DFT results

Cs4RhO4 (I4/m), F substituting for O, 1 in 16
functional: r2SCAN meta-GGA
remark: not the ground state
maximum local spin moment: 1.474 Bohr magnetons

C2 N4 Nb3 Zr3 (P4mm)
functional: HSE06 hybrid DFT
D(E) averaged from about 0.4 eV below to about 0.4 eV above EF: 0.294 states/eV per atom

Cd1 Cu2 Ge1 S3 Te1 (Cm), manganese-on-copper substitution (Mn_Cu), site fraction 1/8
functional: GGA-PBEsol
remark: doubtful: the moment doesn't fit the electron count, so bands are partly filled on this k-mesh
calculated electronic gap between occupied and empty levels: 0.000 eV

Ir8 Ni2 V1(100) surface (C2/m), film thickness 6.5 Å
functional: PET-OMat-S (machine-learned potential)
E_surf: 2.53 J m-2

Ag2 Au3 In5 Ni2 (Imm2)
functional: DFT-LDA
D(E) averaged from about 0.4 eV below to about 0.4 eV above EF: 0.400 states/eV per atom

WC-type zirconium monotelluride, chlorine-on-tellurium substitution (Cl_Te), site fraction 1/18
functional: r2SCAN meta-GGA
lattice parameter a: 3.791 Å
c: 3.859 Å
mean dopant-site bond length (CN = 6): 2.881 Å
change in cell volume per atom: -1.003 %

Ir1 Pt1 Sc2 (Cmmm), neutral missing platinum atom (v_Pt), 32-atom supercell
functional: HSE06 hybrid DFT
D(E) averaged from about 0.4 eV below to about 0.4 eV above EF: 0.337 states/eV per atom

Mo2 Nb1 W4(100) surface (Fmm2), film thickness 7.9 Å
functional: PET-OMAD-S (machine-learned potential)
E_surf: 3.81 J m-2

Ba4 O1 Zn1(100) surface (Cmcm), film thickness 10.2 Å
functional: r2SCAN meta-GGA
D(E) averaged from about 0.2 eV below to about 0.2 eV above EF: 0.868 states/eV per atom

tetragonal lead titanate (P4mm), platinum-on-titanium substitution (Pt_Ti), site fraction 1/6
functional: r2SCAN meta-GGA
ΔE_sub: 8.88 eV

La2 O1(110) surface (P4/mmm), film thickness 10.2 Å
functional: MACE-MPA-0 (machine-learned potential)
E_surf: 0.76 J m-2

Al4 Ga2 Pd1 Y1 (P4/mmm)
functional: optB88-vdW
D(E) averaged from about 0.4 eV below to about 0.4 eV above EF: 0.222 states/eV per atom

C3 Hf1 Nb4 (P6_3/mmc)
functional: PET-MAD-S 1.6 (machine-learned potential)
E_form: -0.60 eV atom⁻¹

Ni2 P2 Sc1 (I4/mmm), neutral scandium-on-nickel antisite defect (Sc_Ni), 25-atom supercell
functional: r2SCAN meta-GGA
D(E) averaged from about 0.4 eV below to about 0.4 eV above EF: 0.377 states/eV per atom

Cu1 Ni4 Sc1 (F-43m), neutral copper-on-scandium antisite defect (Cu_Sc), 24-site supercell, all Δμ = 0 relative to the elemental phases
functional: GGA-PBEsol
E_f: 3.21 eV

O1 Sr1 Te1 Zn1(100) surface (Cmc2_1), film thickness 10.6 Å
functional: r2SCAN meta-GGA
calculated band gap Eg: 2.56 eV

6R-TaS2 (R3m), Pt substituting for Ta (site 1 of 2), 1 in 8
functional: mBEEF
D(E) averaged from about 0.4 eV below to about 0.4 eV above EF: 0.517 states/eV per atom

Ac4 Cu4 O4 S3 Se1 (I4mm)
functional: MACE-MPA-0 (machine-learned potential)
polycrystalline shear wave velocity: 2.109 km/s
Debye temperature derived from elastic moduli: 262.2 K

V8Sn (I4/mmm), (101) surface, 8.6 Å film
functional: PET-OMat-S (machine-learned potential)
E_surf: 2.22 J m-2

Al1 Ga2 N3 (P-4m2)
functional: r2SCAN0
calculated width of the largest electronic gap close to EF: 4.743 eV
calculated electronic gap between occupied and empty levels: 4.743 eV
expt.: Al1 Ga2 N3 (alloy, P63mc): band gap 4.09 eV (film, photoluminescence peak)

F6 Ga1 In1 Mn1(11-20) surface (P312), film thickness 8.1 Å
functional: r2SCAN+rVV10
remark: doubtful: it includes the strain energy of another functional's geometry
E_surf: 0.49 J m-2

SrRuGa (P4/nmm), (101) surface, 7.5 Å film
functional: HSEsol
workfunction: 3.64 eV

Cu2 Pd5 Sb1 (I4/mmm)
functional: SevenNet-0 (machine-learned potential)
remark: doubtful: it relaxed to a cell whose proportions differ from the given one's by over 8%
shear modulus (VRH average): 35.58 GPa
polycrystalline Young's modulus (Hill): 99.46 GPa
elastic stiffness c11: 220.2 GPa
elastic stiffness c12: 109.9 GPa
elastic stiffness c13: 155.8 GPa
elastic stiffness c33: 176.7 GPa

Ba3 Hf1 Mn1 O9 Ti1 (P3m1)
functional: PET-OMat-S (machine-learned potential)
shear modulus (VRH average): 100.1 GPa
polycrystalline Young's modulus (Hill): 246.0 GPa
ω_max(Γ) of the simulation cell: 732.1 cm-1
VRH Poisson's ratio: 0.229
polycrystalline P-wave velocity: 6.413 km/s
polycrystalline shear wave velocity: 3.803 km/s

Mg3N2 (Ia-3), Ru substituting for Mg, 1 in 24
functional: r2SCAN meta-GGA
ΔE_sub: 4.62 eV

Ba2Pt6BGe (R-3m), Cl substituting for B, 1 in 4
functional: HSEsol
D(E) averaged from about 0.4 eV below to about 0.4 eV above EF: 0.281 states/eV per atom

Al6 Sc1 Ti1 (P4/mmm), silicon-on-aluminum substitution (Si_Al) (next to 8 Al, 2 Sc and 2 Ti), site fraction 1/24
functional: r2SCAN-L
remark: doubtful: it includes the strain energy of another functional's geometry
ΔE_sub: 0.62 eV

Al2 In3 Ti3(10-10) surface (P-62m), film thickness 12.8 Å
functional: HSE12s
calculated band gap Eg: 0.00 eV

Rb2CuAgHfTe4 (C222)
functional: HSE06 hybrid DFT
remark: doubtful: it includes the strain energy of another functional's geometry
enthalpy of mixing ΔH_mix from the C222 end members Rb2Cu2HfTe4 and Rb2Ag2HfTe4: -0.960 meV atom⁻¹

S8 Sn3 Ti1 (P2/m)
functional: DFT-LDA
calculated direct band gap: 0.612 eV

Sc2CuSe (Cmcm), (110) surface, 10.8 Å film
functional: HSE06 hybrid DFT
calculated band gap Eg: 0.00 eV

Cd3 Mg1 Te5 Zn1 (R3m)
functional: r2SCAN meta-GGA
volume per atom: 33.6 Å³/atom